DFT results

| Formula | Space group | System | Theory | Remark | Result | expt. |
|---|---|---|---|---|---|---|
| ZnGeN2 | R3m, #160 | +0.75% shear, axes [11-20] and [1-100] | SevenNet-l3i5 (machine-learned potential) | - | energy relative to the unstrained cell 0.165 meV/atom; shear stress 0.588 GPa | - |
| low quartz (SiO2) | - | (0001)-plane biaxial strain: +0.8% | Vashishta (force field) | - | volume 12.7 Å³/atom | unstrained SiO2 (P3121): volume = 12.62 Å³/atom (diffraction) |
| Li2TaNbO6 | R3, #146 | - | SevenNet-0 (machine-learned potential) | - | volume 11.0 Å³/atom | - |
| cubic Laves phase Au2Pb | - | (001)-plane biaxial strain: +2% | r2SCAN | doubtful | energy relative to the unstrained cell 4.285 meV/atom | - |
| wurtzite InAs | P63mc, #186 | (0001)-plane biaxial strain: -4.5% | revPBE | - | volume 28.1 Å³/atom | unstrained InAs (F-43m): volume = 27.79 Å³/atom (diffraction) |
| NbAsO5 | P4/nmm | +2% uniaxial strain along [110] | PBE | doubtful | hole mass (harmonic mean over directions) 2.096 m_e | - |
| Rh | Fm-3m, #225 | - | optB88-vdW | - | density of states within about 0.2 eV of the Fermi level 1.373 states/eV per atom; mean Fermi velocity 5.886 10⁵ m/s; shear modulus (Hill average) 148.8 GPa; Young's modulus (Hill average) 375.0 GPa; elastic constant C11 409.9 GPa; elastic constant C12 185.7 GPa | shear modulus = 153 GPa, Young's modulus = 386 GPa (293 K, 99% purity), C11 = 413 GPa (single crystal), C12 = 194 GPa (single crystal) |
| Ge2InSbTe5 | Cm, #8 | - | PW91 | doubtful: the gap is so narrow that the bands may be inverted | mean electron mass 0.29 m_e | - |
| AuNiO2 | P63/mmc, #194 | uniaxially strained by -1.5% along [1-100] | PBEsol | - | mean transverse strain 0.520 % | - |
| YScIn2N4 | Pmm2 | - | PBE | - | mean electron mass 0.20 m_e | - |
| GeSi7 | P3m1, #156 | - | PBEsol | - | volume 20.4 Å³/atom | - |
| GaAlN2 | P3m1, #156 | (0001)-plane biaxial strain: +1.6% | PBEsol | - | calculated band gap 2.63 eV | - |
| ZrPtS4 | P2/m, #10 | under uniaxial strain of +3% in the [010] direction, other dimensions fixed | LDA | doubtful: it includes the strain energy of another functional's geometry | energy relative to the unstrained cell 15.10 meV/atom | - |
| AgAlTe2 | I-42d, #122 | (001)-plane biaxial strain: +2.25% | PBE+D3(BJ) | - | calculated band gap 1.29 eV | unstrained AgAlTe2 (chalcopyrite, I-42d): band gap = 2.27 eV (300 K) |
| Sn2SSe | P3m1 | on the lattice of Pb2SSe | HSE06 | - | calculated band gap 0.00 eV | - |
| 2H-WSe2 | P63/mmc, #194 | (0001)-plane biaxial strain: +1% | PET-MAD-S 1.6+D3(BJ) (machine-learned potential) | - | lowest optical phonon at the zone centre (negative if imaginary) 13.09 cm⁻¹ | - |
| Sn2PbSi5 | Pm, #6 | biaxially strained by +3.6% in the (001) plane, cell otherwise fixed | PBEsol | - | calculated band gap 0.00 eV | - |
| Sn4Ge2SeTe5 | P3m1, #156 | (0001)-plane biaxial strain: -3% | PBE | - | calculated band gap 0.00 eV | - |
| SnSiO4 | P2, #3 | uniaxially strained by -1% along [010] | PBEsol | doubtful | hole mass (harmonic mean over directions) 5.682 m_e | - |
| Sc2Ge2Se5 | P-3m1, #164 | - | PBEsol | - | hole mass (harmonic mean over directions) 0.629 m_e | - |
| 2H-Au | - | (11-20)-plane biaxial strain: -1.6% | PBEsol+SOC | - | density of states within about 0.2 eV of the Fermi level 0.340 states/eV per atom; mean Fermi velocity 11.04 10⁵ m/s | - |
| In2GaAs2Sb | P3m1, #156 | at the lattice parameters of In2GaP2Sb | PBEsol | - | density of states within about 0.2 eV of the Fermi level 0.063 states/eV per atom | - |
| Nb3FeCo3B7 | Cmcm, #63 | - | PBE | - | largest spin moment on one atom 0.000 μB | - |
| Ti2CN | P3m1, #156 | uniaxially strained by -2.4% along [0001] | GFN1-xTB (tight binding) | - | volume 9.4 Å³/atom | - |